First-principles data

With PBEsol, we obtain for Sr2HfRuO6 (strontium hafnium ruthenium oxide) (I4/m, #87) ((001)-plane biaxial strain: +2%) a lattice parameter a of 5.735 Å, a c lattice constant of 7.974 Å, a mass per unit volume of 6.974 g/cm^3, a ⟨dNN⟩ of 2.123 Å, a d_min(Hf–first shell) of 2.035 Å and a largest Hf–ligand distance in the first coordination shell of 2.087 Å. With PBEsol, we obtain for LiMgH2 (lithium magnesium hydride) (P4/mmm, #123) a lowest optical-branch frequency at the BZ center (negative for an imaginary mode) of -399.3 cm^-1. Calculations on a sheet of Bi2SeTe2 with LDA yield an average two-dimensional elastic modulus E2D of 58.06 N/m. Calculations on TaPbSe2 (P-6m2) (-3% uniaxial strain along [11-20], other dimensions held) with LDA (remark: doubtful) yield an E(ε) − E(0) of 9.853 meV atom⁻¹. With PBE0@PBE, we obtain for Ga2AlN3 (gallium aluminum nitride) (P3m1, #156) (+1.6% strain applied along the [0001] axis) a computed band gap of 4.1 eV. Measurements on Ga2AlN3 (alloy, P63mc) find a band gap of 4.09 eV (film, photoluminescence peak). Calculations on NaHS (P21/m) (+1.8% shear strain between [001] and [010]) with PET-MAD-S 1.6+D3(BJ) (machine-learned potential) yield an E(ε) − E(0) of 0.189 meV atom⁻¹ and a shear stress component of 0.173 GPa. Calculations on HfNb7C2N6 (Pmm2) with r2SCAN yield a lattice parameter a of 4.411 Å, a unit-cell parameter b of 4.418 Å, a c lattice constant of 9.018 Å, a mass per unit volume of 8.853 g/cm^3, a ⟨dNN⟩ of 2.207 Å and a d_min(Nb–first shell) of 2.193 Å. With PBE, we obtain for CsCl-type RhAl a computed band gap of 0.0 eV. With MACE-MPA-0 (machine-learned potential), we obtain for Zr4O7S (Pmm2, #25) a lowest optical-branch frequency at the BZ center (negative for an imaginary mode) of -115.6 cm^-1. With PBE0, we obtain for Ca2BiTaO6 (P21/c) a computed band gap of 1.7 eV. Calculations on YIn3Al2N6 (Cm) with PBE (remark: doubtful) yield a harmonic average of the effective mass of holes over crystal directions of 1.158 m₀. With PBE, we obtain for TaTiN2 (P-6) a mass per unit volume of 9.604 g/cm^3, a ⟨dNN⟩ of 2.059 Å, a lattice parameter a of 5.163 Å, a c lattice constant of 5.770 Å and an average Ti-site bond length (first coordination sphere) of 2.120 Å. With LDA, we obtain for CoSb6Te2 (P-62m) (on the lattice of CoAs6Te2) (remark: doubtful) a DOS at the Fermi level of 0.731 states/eV per atom. Calculations on MgMo4Al intermetallic (C2/m, #12) ((001)-plane biaxial strain: -2.4%) with PBEsol yield a computed band gap of 0.0 eV. Calculations on HfPtS4 (hafnium platinum sulfide) (C2/m, #12) with rVV10 yield a harmonic average of the effective mass of holes over crystal directions of 0.824 m₀. Calculations on InGaAl2N4 (Aem2) with PBEsol yield a formation energy from the elements of -0.8 eV per atom.